Calculated properties

crystal; space group; system; theory; remark; volume [Å³/atom]; observed
ordered CaBr0.5Cl1.5; R-3m, No. 166; -; r2SCAN+rVV10; -; 28.7; -
Ba2CoSi2O7; C2/c, No. 15; -; r2SCAN+U; -; 15.0; volume = 14.91 Å³/atom (diffraction)
Nb3Te0.75Pb0.25; Pm-3n, No. 223; randomly mixed alloy; r2SCAN; -; 18.5; -
WC-type NbN; -; -; r2SCAN; -; 10.9; volume = 10.44 Å³/atom (diffraction)
Ni2Si0.625Ge0.375O4; Fd-3m; random alloy; r2SCAN+U; -; 9.6; -
Au0.5W0.5; Im-3m, No. 229; randomly mixed alloy; r2SCAN; The cell didn't keep the structure that is given, since its atoms lie 0.37 Å (rms) from their sites and it was strained by 9%, so its values are those of a distorted form; 16.8; -
Mn0.067B0.933N; P6_3/mmc, No. 194; randomly mixed alloy; r2SCAN+rVV10; The cell didn't keep the structure that is given, since its atoms moved up to 1.2 Å from their sites and it was strained by 9%, so its values are those of a distorted form; 9.3; -
Ta0.5Hf0.5B2; P6/mmm; random alloy; r2SCAN; -; 9.5; -
W0.875Mo0.125O3; P2_1/c, No. 14; randomly mixed alloy; r2SCAN; -; 13.4; -
Mg0.5Cd0.5GeAs2; I-42d, No. 122; randomly mixed alloy; r2SCAN+rVV10; -; 24.7; -
NiAs-type ScTe; P6_3/mmc, No. 194; -; r2SCAN+rVV10; -; 25.3; -
Al3Ge; Pm-3m, No. 221; -; r2SCAN; -; 16.5; -